{"compound": "TiO2-II", "space_group": "Pbcn", "method": "CHGNet 0.3.0+D3(BJ) (machine-learned potential)", "average volume per atom [A^3/atom]": 10.3, "measured": "TiO2 (P42/mnm): volume 10.39 Å³/atom (300 K, diffraction)"}
{"compound": "WMo", "space_group": "Cmm2", "method": "LDA", "average volume per atom [A^3/atom]": 15.2}
{"compound": "Co8Ge5Si3", "space_group": "R3", "method": "PET-MAD-S 1.6 (machine-learned potential)", "average volume per atom [A^3/atom]": 11.4}
{"compound": "HAuO2", "space_group": "Pnnm", "system": "at 10 GPa", "method": "r2SCAN", "average volume per atom [A^3/atom]": 9.3}